First-principles data

1. RaNiO3 (P63/mmc), temperature: 300: Boltzmann equation in r2SCAN r2SCAN BTE lattice thermal conductivity at 300 K, averaged over x, y and z 21.39 W/m-K, lowest directional κ$_L$ at 300 K (r2SCAN) 3.49 W/m-K, r2SCAN anisotropy ratio (max/min) of the lattice thermal conductivity κ$_L$ at 300 K 16.4, mean relative phonon linewidth at 300 K (r2SCAN) 1.2 %, off-diagonal fraction κ$_{OD}$/κ$_L$ at 300 K (BTE, r2SCAN) 0.83 %
2. SiAsS (P-1): r2SCAN+rVV10 magnetization M 0.00 μ_B/atom
3. rock-salt CsH (Fm-3m): r2SCAN meta-GGA theoretical density 3.42 g/cm^3, energy relative to competing phases -69 meV atom⁻¹, cohesive energy 1.77 eV/atom [lab value: density 3.43 g/cm³, cohesive energy 82 kcal/mol]
4. Cs$_2$AgTaTe$_4$ (Fddd): HSE06 hybrid DFT theoretical band gap E$_g$ 1.73 eV
5. CdZn$_3$S$_4$ (P-43m): TASK theoretical band gap E$_g$ 3.40 eV [lab value: Cd0.25Zn0.75S (alloy, P63mc): band gap 3.2 eV (film, optical absorption)]
6. LiMgGa$_{10}$O$_{16}$ (C222$_1$): DFT (PBEsol) modulus of rigidity (G) 78 GPa, Young's modulus E 206 GPa
7. ZnAlPSe (R3m): r2SCAN meta-GGA bulk modulus B$_0$ 77 GPa
8. Er$_2$O$_2$(SO$_4$) (C2/c): r2SCAN, at 300 K with vibrations phonon-corrected volume V at 300 K from the r2SCAN meta-GGA 11.51 A^3/atom
9. indium(II) oxide (InO) (Pbca): r2SCAN meta-GGA magnetization M 0.00 μ_B/atom
10. Ta$_3$NbS$_8$ (Imm2): vdW-DF-cx formation energy per atom -1.14 eV/atom
11. KSbO$_2$ (Pbcm): r2SCAN+rVV10 formation energy per atom -1.67 eV/atom
12. Nb$_5$As$_4$Se (P-6m2): DFT (PBEsol) theoretical density 8.16 g/cm^3, energy relative to competing phases 16 meV atom⁻¹, DOS at the Fermi level 0.33 per eV per atom
13. HfNb$_4$Cu$_2$ (I4mm): r2SCAN meta-GGA volume 16.8 A^3/atom
14. RhSbSe (Pca21): r2SCAN meta-GGA volume 20.1 A^3/atom
15. NiPt$_2$Al$_6$ (P-3m1), wavelength: 532, thickness: 10: PBEsol, from the optical spectrum free-carrier plasma energy 7.23 eV
16. Bi$_6$ThO$_{12}$ (P1): r2SCANh theoretical band gap E$_g$ 2.61 eV
17. BaMg$_2$Bi$_2$ (Pnma): HSE06+D3 formation energy per atom -0.74 eV/atom
18. Zn$_4$In$_3$AlP$_4$Te$_4$ (R3m): r2SCAN meta-GGA magnetization M 0.00 μ_B/atom
19. NaCa$_4$AlAs$_4$ (Cm): HSE06 hybrid DFT magnetization M 0.00 μ_B/atom
20. Na2FeRhO4 (P2/m): r2SCAN+U maximum local magnetic moment 4.00 μB, μ_0M_s 0.00 T, magnetic energy difference ΔE = E$_{other}$ − E$_{FM}$ (lowest-energy other order) -1 meV per magnetic atom
21. MgCr$_2$O(PO$_4$)$_2$ (Pnma): r2SCAN+U (remark: the magnetic order is undecided) magnetization M 0.43 μ_B/atom
22. (210)-oriented LiMg$_6$ScO$_8$ surface (Fm-3m): r2SCAN+rVV10 E$_{surf}$ 1.91 J/m2
23. Ni$_2$CdIn (Fm-3m), spin-orbit: if heavy: isotropic Eliashberg theory in r2SCAN r2SCAN-based isotropic Migdal–Eliashberg critical temperature corrected for spin-orbit interaction where applicable 0.0 K
24. MgNb$_4$Se$_8$ (F-43m), temperature: 300: r2SCAN meta-GGA LTC in the direction of easiest heat flow at 300 K from the phonon Boltzmann equation at the r2SCAN level 5.94 W/m-K, average LTC at 300 K excluding isotope scattering, from r2SCAN Boltzmann transport calculations 6.03 W/m-K, τ$_{4ph}$⁻¹/τ$_{tot}$⁻¹ for heat-carrying modes (r2SCAN-BTE, T = 300 K) 3.0 %, thermal-conductivity-weighted median phonon mean free path at 300 K from r2SCAN BTE calculations 94.4 nm, a-axis lattice thermal conductivity at 300 K (r2SCAN, phonon BTE) 5.94 W/m-K, lattice thermal conductivity along the b axis at 300 K (BTE, r2SCAN) 5.94 W/m-K